compound, symmetry, case, functional, volume [A^3/atom], observed
GeH3Cl, Cmc21, -2% biaxial strain in the (001) plane, PET-OMat-S+D3(BJ) (machine-learned potential), 15, -
tetragonal BaTiO3, P4mm, -, AM05, 13, volume 12.85 Å³/atom (diffraction)
monoclinic Pt3Ag7, "C2/m, #12", -, DFT (r2SCAN), 17, -
orthorhombic Pt2NiGe, "Fmmm, #69", -, PET-OMat-S (machine-learned potential), 14, -
tetragonal Ca3AsBrCl2, "P4/mmm, #123", -, hybrid DFT (HSE06), 28, -
Au4B4TeSSe6, P1, -, DFT-PBEsol, 18, -
orthorhombic TaMoIr2Co4, "Amm2, #38", -, DFT (r2SCAN), 13, -
TiMoN2, Pmm2, -, PET-MAD-S 1.6 (machine-learned potential), 10, -
rhombohedral PtPd2Ge4, "R-3m, #166", -, DFT (r2SCAN), 18, -
rhombohedral Rh2CoCuAl4, "R-3m, #166", -, hybrid DFT (HSE06), 13, -
triclinic C22H19NOSe, "P1, #1", P = 1 GPa, MACE-MPA-0+D3(BJ) (machine-learned potential), 10, "C22H19NOSe (P1) at ambient pressure: volume 10.32 Å³/atom (100 K, diffraction)"
NiAs-type BaO, P63/mmc, -1.6% biaxial strain in the (11-20) plane, hybrid DFT (HSE06), 20, -